crystal & space group & case & experiment & method & remark & result \\
\hline
W3Ru4Ti & I4/mmm & - & - & WC & - & electronic DOS in a window of about ±0.2 eV centered on the Fermi energy 0.668 states/eV per atom \\
L10 AuCu & P4/mmm & -1.5% biaxial strain in the (100) plane & - & HSE06 & - & electronic DOS in a window of about ±0.2 eV centered on the Fermi energy 0.206 states/eV per atom; average electron speed at the Fermi level 12.53 10⁵ m/s; E(ε) − E(0) 5.309 meV/atom; mean in-plane stress (negative in compression) -3.764 GPa \\
In3Ag2Co2Sb3 & P3m1 & at 8 GPa & - & OFR2 & - & electronic DOS in a window of about ±0.2 eV centered on the Fermi energy 0.464 states/eV per atom \\
In2SnSTe2 & P3m1 & - & - & r²SCAN & doubtful & electronic DOS in a window of about ±0.2 eV centered on the Fermi energy 0.238 states/eV per atom \\
CaRhF6 & R-3 & - & - & optPBE-vdW & - & electronic DOS in a window of about ±0.2 eV centered on the Fermi energy 0.910 states/eV per atom; spin polarization P close to the Fermi level -98.07 %; maximum atom-resolved spin moment 0.673 μB \\
Sr2ScRuO6 & C2/m & - & Sr2ScRuO6 (P21/c): ordered moment = 1.97 μB (for Ru, 3 K, neutron powder diffraction) & AM05 & - & electronic DOS in a window of about ±0.2 eV centered on the Fermi energy 0.322 states/eV per atom; spin polarization P close to the Fermi level 32.85 %; maximum atom-resolved spin moment 1.671 μB \\
Y3Au2Ag3 & P-62m & +3% uniaxial strain along [11-20] & - & r²SCAN & - & electronic DOS in a window of about ±0.2 eV centered on the Fermi energy 0.542 states/eV per atom; E(ε) − E(0) 4.921 meV/atom; uniaxial normal stress (compression negative) 2.294 GPa \\
Sc2AuIn & P4/mmm & - & - & LDA & - & electronic DOS in a window of about ±0.2 eV centered on the Fermi energy 0.809 states/eV per atom; average electron speed at the Fermi level 3.294 10⁵ m/s \\